Q: What does MS-B86bl give for ZrPd8 in I4/mmm, no. 139?
A: The formation energy is -0.4 eV per atom.

Q: What does r2SCAN meta-GGA give for Co2Pt3Ni2 in Cm?
A: The density of states within about 0.2 eV of the Fermi level is 0.926 states/eV per atom, the spin polarisation near the Fermi level is -64.59 % and the largest spin moment on one atom is 2.053 μB.

Task: estimate the PET-OMat-S (machine-learned potential) result for ErZrBi in P4/nmm, no. 129.
Answer: lowest optical phonon at the zone centre (negative if imaginary) 53.35 cm⁻¹

Q: What does AM05 give for SrNiS3 in P63/mmc?
A: The volume is 19 Å³ per atom.

Q: What does HSE06 hybrid DFT give for HfMo6P4 in P-6m2, no. 187 (at a pressure of 6 GPa)?
A: The density of states within about 0.4 eV of the Fermi level is 0.461 states/eV per atom.

Q: What does HSE06+D3(BJ) give for C6H2F4O2 in P2_1/c, no. 14 (+3% biaxial strain in (010), no Poisson relaxation)?
A: The electron effective mass is 0.62 electron masses.

Task: estimate the r2SCAN+D3(BJ) result for CdI2-type SiS2 (shear strain of +2.25% between the [0001] and [11-20] directions) (remark: doubtful).
Answer: hole mass (harmonic mean over directions) 0.552 m_e

Task: estimate the DFT (PBEsol) result for Sc3CoAu2 in P4/mmm.
Answer: density of states within about 0.2 eV of the Fermi level 0.730 states/eV per atom, spin polarisation near the Fermi level 6.32 %, largest spin moment on one atom 0.674 μB, magnetocrystalline anisotropy per volume (positive for an easy axis) 0.010 MJ/m³ and orbital moment of the most magnetic element 0.044 μB

Task: estimate the DFT (PBEsol) result for SrPt4O8 in R-3m, no. 166 (remark: doubtful: the cells may be in different spin or electronic states, so their differences needn't come from the stated change).
Answer: formation energy -0.8 eV per atom

Task: estimate the HSE06+BSE result for SrMg2O3 in Immm, no. 71.
Answer: refractive index at 589 nm with excitons 1.946

Task: estimate the r2SCAN meta-GGA result for Zn4Hg3Se3Te4 in R3m, no. 160 (+2% biaxial strain in (0001), no Poisson relaxation).
Answer: energy relative to the unstrained cell 7.138 meV/atom and mean in-plane stress, positive in tension 1.951 GPa

Q: What does MS1 give for orthorhombic HgO (remark: doubtful)?
A: The hole mass (harmonic mean over directions) is 1.231 m_e.

Q: What does HSE06 hybrid DFT give for MnInF6 in R-3m, no. 166?
A: The volume is 12 Å³ per atom.

Q: What does r2SCAN meta-GGA give for beta-Zn2P2O7 in C2/m, no. 12?
A: The hole mass (harmonic mean over directions) is 1.345 m_e and the median energy of the optical transitions is 12.51 eV.

Task: estimate the rVV10 result for C16H6S6 in C2/c.
Answer: volume 13 Å³ per atom
When it is measured, the volume is 12.73 Å³/atom (160 K, diffraction).

Q: What does DFT-LDA give for NaBaZnSb in F-43m (on the lattice of NaBaHgSb)?
A: The electron effective mass is 0.19 electron masses.